Calculated properties

compound  symmetry  theory  result  experimental value
KIn(TeO<sub>3</sub>)<sub>2</sub>  Pnma  vdW-DF-cx  lattice parameter a 13.153 Å; cell length b 5.894 Å; c-axis lattice parameter 8.095 Å  a = 13.304, b = 5.834, c = 8.251 Å (298 K, diffraction, on the paper's own axes)
hcp Re  -  PBE  lattice parameter a 2.775 Å; c-axis lattice parameter 4.484 Å  a = 2.761, c = 4.458 Å (hcp, X-ray diffraction)
Rh<sub>2</sub>TiSn  I4/mmm  HSE06+D3  lattice parameter a 4.046 Å; c-axis lattice parameter 7.179 Å  -
galena (PbS)  -  r2SCANh  lattice parameter a 5.964 Å  a = 5.9 Å (FCC)
blue gold (AuIn<sub>2</sub>)  -  HSE06+D3  lattice parameter a 6.453 Å  a = 6.5 Å (C1 (fluorite or antifluorite type))
Fe<sub>2</sub>Mo<sub>3</sub>O<sub>8</sub>  P6<sub>3</sub>mc  optB88-vdW  lattice parameter a 5.811 Å; c-axis lattice parameter 9.871 Å  a = 5.775, c = 10.064 Å (hexagonal polar, 1.7 K, neutron powder diffraction)
C15 TaCo<sub>2</sub>  Fd-3m  PBEsol  lattice parameter a 6.643 Å  a = 6.761 Å (C15, 298 K)
Na2MnGe2Se6  I4/mcm  r2SCAN  lattice parameter a 7.856 Å; c-axis lattice parameter 19.118 Å  a = 7.772, c = 19.077 Å (153 K, diffraction)